DFT results

Q: What does r2SCAN meta-GGA give for cubic perovskite YbCsCl3 (Pm-3m, cubic) (+1.6% uniaxial strain parallel to [110])?
A: The theoretical smallest direct gap is 1.008 eV.

Task: estimate the MS2 result for Mg2Sb2O7 (C2/m).
Answer: theoretical smallest direct gap 2.811 eV

Task: estimate the AM05 result for NaLiBe2As2 (P-3m1).
Answer: theoretical smallest direct gap 1.856 eV

Task: estimate the HISS result for monoclinic tantalum tungsten oxide Ta2WO8 (Cm, monoclinic) ((001)-plane biaxial strain: +2.25%).
Answer: theoretical smallest direct gap 3.989 eV, energy relative to the unstrained cell 25.22 meV/atom and mean in-plane stress, positive in tension 12.91 GPa

As measured, CdSe (wurtzite, P63mc) has a band gap of 1.73 eV.
Q: What does r2SCAN+rVV10+SOC give for rhombohedral cadmium selenide CdSe (R-3m, rhombohedral)?
A: The theoretical smallest direct gap is 0.824 eV.

Task: estimate the DSH result for 1T-HfS2 (P-3m1, trigonal) (+2% uniaxial strain parallel to [1-100]).
Answer: theoretical smallest direct gap 2.769 eV

Task: estimate the HSE06 hybrid DFT result for rhombohedral Ba4OSe3 (R-3m, rhombohedral).
Answer: theoretical smallest direct gap 3.023 eV

Task: estimate the mBEEF result for Sr2TaNbF14 (Pm) (+0.75% biaxial strain in the (001) plane).
Answer: theoretical smallest direct gap 5.431 eV

Q: What does PBE0 give for rhombohedral Ga4BAs5 (R3m, rhombohedral) (+1% uniaxial strain parallel to [11-20])?
A: The theoretical smallest direct gap is 1.234 eV, the energy relative to the unstrained cell is 0.863 meV/atom and the uniaxial stress, positive in tension is 1.314 GPa.

Q: What does HSE06 hybrid DFT give for half-Heusler IrNbGe?
A: The theoretical smallest direct gap is 2.007 eV and the hole mass (harmonic mean over directions) is 0.614 m_e.

Task: estimate the RS-DDH result for orthorhombic gallium aluminum phosphide GaAl2P3 (Imm2, orthorhombic) ((001)-plane biaxial strain: +1%).
Answer: theoretical smallest direct gap 2.596 eV

Experiment gives unstrained MgO (rock salt, Fm-3m) a band gap of 7.7 eV.
Task: estimate the M11-L result for cubic magnesium oxide MgO (Fm-3m, cubic) (shear strain of +3% between the [001] and [110] directions).
Answer: theoretical smallest direct gap 5.520 eV

Task: estimate the GLLB-SC result for hexagonal CdCaNH (P6_3mc, hexagonal).
Answer: theoretical smallest direct gap 2.486 eV

Task: estimate the DFT (PBEsol) result for HgZrF6 (R-3).
Answer: theoretical smallest direct gap 4.264 eV

Q: What does TPSSh give for orthorhombic S (Cmcm, orthorhombic) (under 2 GPa)?
A: The theoretical smallest direct gap is 1.672 eV.

In experiments on unstrained Cu2MgSiS4 (Pmn21), the band gap is 3.2 eV (powder, UV/Vis/NIR diffuse reflectance).
Q: What does r2SCAN+D4 give for orthorhombic Cu2MgSiS4 (Pmn2_1, orthorhombic) ((001)-plane biaxial strain: +0.5%)?
A: The theoretical smallest direct gap is 2.184 eV.

Task: estimate the HISS result for monoclinic strontium scandium oxide Sr2Sc2O5 (C2/m, monoclinic).
Answer: theoretical smallest direct gap 6.168 eV

Task: estimate the r2SCAN meta-GGA result for KLaGeF6 (P3).
Answer: theoretical smallest direct gap 4.770 eV

Experiment gives unstrained KF (Fm-3m) a band gap of 11.0 eV.
Task: estimate the HSE06 hybrid DFT result for cubic potassium fluoride KF (Fm-3m, cubic) ((111) biaxial strain, ε∥ = +1.6%, ε⊥ = 0).
Answer: theoretical smallest direct gap 7.898 eV, energy relative to the unstrained cell 1.738 meV/atom and mean in-plane stress, positive in tension 1.083 GPa

Q: What does HSE06 hybrid DFT give for InAl4As4Sb (Imm2)?
A: The theoretical smallest direct gap is 1.642 eV.

Experiment gives InGa3N4 (alloy, P63mc) a band gap of 2.55 eV (film, 105 nm, 295 K, optical transmission).
Q: What does evGW@r2SCAN give for rhombohedral indium gallium nitride InGa3N4 (R3m, rhombohedral) (shear strain of +2.25% between the [1-100] and [11-20] directions)?
A: The theoretical smallest direct gap is 1.766 eV.

Task: estimate the mBJ result for rhombohedral B2PSb (R3m, rhombohedral) (+1% uniaxial strain parallel to [0001]).
Answer: theoretical smallest direct gap 1.503 eV

Q: What does HSE06 hybrid DFT give for rhombohedral sodium lithium calcium phosphide Na2Li2CaP2 (R-3m, rhombohedral) (fixed Na2Li2SrP2 cell)?
A: The theoretical smallest direct gap is 1.684 eV.

Task: estimate the DFT (PBEsol) result for monoclinic Cd2Mg2STe3 (Cm, monoclinic) ((001) biaxial strain, ε∥ = -3.6%, ε⊥ = 0).
Answer: theoretical smallest direct gap 1.273 eV

When MgGeN2 (Pna21) is measured, the band gap is 4.28 eV (film, optical transmittance).
Task: estimate the rMGGAC result for rhombohedral MgGeN2 (R3m, rhombohedral) ((10-10)-plane biaxial strain: +1%).
Answer: theoretical smallest direct gap 0.904 eV

Task: estimate the BEEF-vdW result for monoclinic gallium aluminum antimonide Ga2Al3Sb5 (C2, monoclinic).
Answer: theoretical smallest direct gap 0.567 eV

Task: estimate the LC-ωPBE result for rhombohedral LaCsSeTe (R3m, rhombohedral).
Answer: theoretical smallest direct gap 7.476 eV

Q: What does r2SCAN meta-GGA give for rhombohedral GaInPAs (R3m, rhombohedral)?
A: The theoretical smallest direct gap is 0.426 eV.

Experimentally, unstrained ZnSe (F-43m) has a band gap of 2.58 eV (298 K, direct).
Task: estimate the WC+SOC result for cubic ZnSe (+1% uniaxial strain parallel to [110]).
Answer: theoretical smallest direct gap 0.972 eV

Task: estimate the r2SCANh result for orthorhombic KO2Cl (Cmcm, orthorhombic).
Answer: theoretical smallest direct gap 4.372 eV

Task: estimate the r2SCAN+rVV10 result for orthorhombic strontium lead fluoride SrPb2F6 (Immm, orthorhombic).
Answer: theoretical smallest direct gap 5.193 eV

Q: What does LAK give for KMg4SbBi2 (P4/mmm) (+0.8% uniaxial strain along [001])?
A: The theoretical smallest direct gap is 1.045 eV.